{"formula": "CuZnO2", "sg": "P-4m2", "xc": "SevenNet-0 (machine-learned potential)", "modulus of rigidity (Hill average) [GPa]": 22.50, "isotropic Young's modulus in the Voigt–Reuss–Hill (VRH) scheme [GPa]": 63.95, "C11 [GPa]": 178.8, "C12 [GPa]": 98.58, "C13 [GPa]": 130.3, "C33 [GPa]": 144.3}
{"formula": "HfMo2N3", "sg": "P63/mmc", "case": "+1% (11-20) biaxial strain", "xc": "PET-OMat-S (machine-learned potential)", "cell volume per atom [Å³/atom]": 10.8}
{"formula": "hP12-WB2", "sg": "P63/mmc", "case": "+1% biaxial strain in the (10-10) plane, other dimensions held", "xc": "PBE", "mean nearest-neighbour distance [Å]": 1.948, "d_min(B–first shell) [Å]": 1.744, "maximum first-shell B–neighbour separation r_max [Å]": 1.868}
{"formula": "In3GaTeSe3", "sg": "Pm", "case": "-2.25% biaxial strain in the (001) plane", "xc": "LDA", "CBM effective mass [mₑ]": 0.08}
{"formula": "GeBi2Sb2Se7", "sg": "P3m1", "xc": "rVV10", "remark": "doubtful: the gap is so narrow that the bands may be crossed or inverted", "computed minimum direct band gap [eV]": 0.100}
{"formula": "antiperovskite Fe3ZnN", "xc": "MACE-MPA-0 (machine-learned potential)", "modulus of rigidity (Hill average) [GPa]": 79.55, "isotropic Young's modulus in the Voigt–Reuss–Hill (VRH) scheme [GPa]": 205.7, "C11 [GPa]": 273.1, "C12 [GPa]": 111.4, "C44 [GPa]": 78.70, "ν (Hill average)": 0.293}
{"formula": "tetragonal HfO2", "xc": "LAK", "lowest q = 0 optical phonon frequency ν_opt (minus sign if imaginary) [cm^-1]": 15.56}
{"formula": "C40 VSi2", "sg": "P6222", "xc": "optB86b-vdW", "mean density of states in a window of roughly ±0.2 eV centred on EF [states/eV per atom]": 0.581}
{"formula": "TiWN2", "sg": "P-6m2", "xc": "PBEsol", "cell volume per atom [Å³/atom]": 9.7}
{"formula": "ScAlGa2N4", "sg": "Pm", "case": "+5.4% shear, axes [001] and [100]", "xc": "GW (G₀W₀@PBE)", "computed electronic band gap [eV]": 3.84}
{"formula": "PtCuAsS2", "sg": "Cmc21", "case": "uniaxial strain ∥ [010]: +2.4%, transverse dimensions constant", "xc": "PBEsol", "remark": "doubtful", "mean density of states in a window of roughly ±0.2 eV centred on EF [states/eV per atom]": 0.113}
{"formula": "MgCdZnO3", "sg": "P21", "case": "-3% (001) biaxial strain", "xc": "MACE-MPA-0+D3(BJ) (machine-learned potential)", "energy relative to the unstrained structure [meV atom⁻¹]": 11.92, "mean in-plane stress σ∥ (positive = tensile) [GPa]": -5.035}
{"formula": "Mg3Hg2ZnSe6", "sg": "P3m1", "xc": "PBE", "C13 [GPa]": 30.91, "C33 [GPa]": 76.92, "C44 [GPa]": 13.42}
{"formula": "MgZnW2O8", "sg": "P2", "xc": "revTPSS", "computed minimum direct band gap [eV]": 3.219}
{"formula": "Cd3In2GeO8", "sg": "Cm", "case": "+1.5% (001) biaxial strain", "xc": "SevenNet-0 (machine-learned potential)", "cell volume per atom [Å³/atom]": 14.2}
{"formula": "Mo3Ru3P2", "sg": "Pm", "case": "at 6 GPa", "xc": "optB88-vdW", "mean density of states in a window of roughly ±0.2 eV centred on EF [states/eV per atom]": 0.749}
{"formula": "Cd3Hg3S5Se", "sg": "P3m1", "case": "-2% (0001) biaxial strain", "xc": "PBEsol", "cell volume per atom [Å³/atom]": 25.2}
{"formula": "Sn2SiC", "sg": "P-6m2", "xc": "rev-vdW-DF2", "enthalpy of formation [eV atom⁻¹]": 1.81}
{"formula": "Ti2RuFeO6", "sg": "R3", "xc": "vdW-DF-C09", "remark": "doubtful: it includes the strain energy of another functional's geometry", "enthalpy of formation [eV atom⁻¹]": -2.49}
{"formula": "ordered Ge0.5Si0.5O2", "sg": "C2", "case": "[100] axis strained uniaxially by -0.75%", "xc": "PBE", "energy relative to the unstrained structure [meV atom⁻¹]": 0.196, "uniaxial stress σ (positive in tension) [GPa]": -0.424}
{"formula": "ordered Cs0.5Li1.5S", "sg": "P-3m1", "xc": "r2SCAN", "remark": "doubtful", "c-axis length [Å]": 6.369}
{"formula": "TiSn3Se8", "sg": "Cmmm", "case": "1 GPa", "xc": "PBEsol", "ρ_calc [g/cm^3]": 5.888, "mean nearest-neighbour distance [Å]": 2.661}
{"formula": "B11 TiAu", "xc": "LDA", "cell volume per atom [Å³/atom]": 15.9, "experiment": "TiAu (Pm-3m): volume = 17.23 Å³/atom (diffraction)"}
{"formula": "ordered W0.5Mo0.5B2", "sg": "P-6m2", "xc": "PBEsol", "cell volume per atom [Å³/atom]": 9.0}
{"formula": "RuCo2Ni2Si10", "sg": "I4mm", "case": "-2.25% biaxial strain in the (001) plane", "xc": "SevenNet-0 (machine-learned potential)", "cell volume per atom [Å³/atom]": 13.4}
{"formula": "CdZnSSe", "sg": "P3m1", "xc": "LDA", "mh* (harmonic average over directions) [mₑ]": 0.276}
{"formula": "VAl3", "sg": "I4/mmm", "case": "constrained to the TaAl3 lattice", "xc": "PBEsol", "mean density of states in a window of roughly ±0.2 eV centred on EF [states/eV per atom]": 0.240, "mean Fermi velocity ⟨vF⟩ [10⁵ m/s]": 2.057}
{"formula": "SnSi4Ge5", "sg": "I-4", "xc": "PBEsol", "remark": "doubtful", "CBM effective mass [mₑ]": 0.26}
{"formula": "SnGe4Si", "sg": "P3m1", "xc": "MACE-MPA-0 (machine-learned potential)", "enthalpy of formation [eV atom⁻¹]": 0.06}
{"formula": "ordered Si0.5Ge0.5", "sg": "P63/mmc", "xc": "PBE", "enthalpy of formation [eV atom⁻¹]": 0.35}
{"formula": "TaWMo2N4", "sg": "Pmm2", "xc": "r²SCAN+rVV10", "mean density of states in a window of roughly ±0.2 eV centred on EF [states/eV per atom]": 0.451}
{"formula": "HfSSe", "sg": "P3m1", "xc": "rev-vdW-DF2", "computed minimum direct band gap [eV]": 1.598}